C14H8N2 (C2/c): calculated and measured properties

Volume: calculated: r2SCAN+rVV10 9.93 Å³/atom | experiment: 10.88 Å³/atom (223 K, diffraction); 10.55 Å³/atom (173 K, diffraction)